Ba2RuTaO6 (Fm-3m) was studied in PBEsol, where its electronic DOS in a window of about ±0.2 eV centered on the Fermi energy equals 0.351 states/eV per atom, its spin polarization near the Fermi level equals -74.38 %, its Hill shear modulus equals 96.60 GPa, its aggregate Young's modulus Y (VRH) equals 247.4 GPa, its largest on-site spin moment equals 0.573 μ_B and its Poisson's ratio from the Hill-averaged bulk and shear moduli equals 0.281. O6 Sn1 Sr2 Ti1 (Pmm2, no. 25) was studied in PBEsol, where its cell volume per atom equals 13 Å³/atom. Experiment gives Al2Cu (I4/mcm) a shear modulus of 41.4 GPa (4.2 K, ultrasonic pulse-echo) and a Young's modulus of 110 GPa. Within PBEsol, fluorite-type Al2Cu is found to have an electronic DOS in a window of about ±0.2 eV centered on the Fermi energy of 0.276 states/eV per atom, a mean carrier speed at the Fermi energy of 11.50 10⁵ m/s, a Hill shear modulus of 59.01 GPa, an aggregate Young's modulus Y (VRH) of 148.4 GPa, a C11 of 169.3 GPa and a C12 of 68.32 GPa. Within PBEsol, ordered In0.5Al0.5O (R-3m, no. 166) (on the lattice of HgAlO2) is found to have an average nearest-neighbor distance ⟨dNN⟩ of 2.147 Å and a mean distance between the indium site and the 12 closest atoms of 2.832 Å.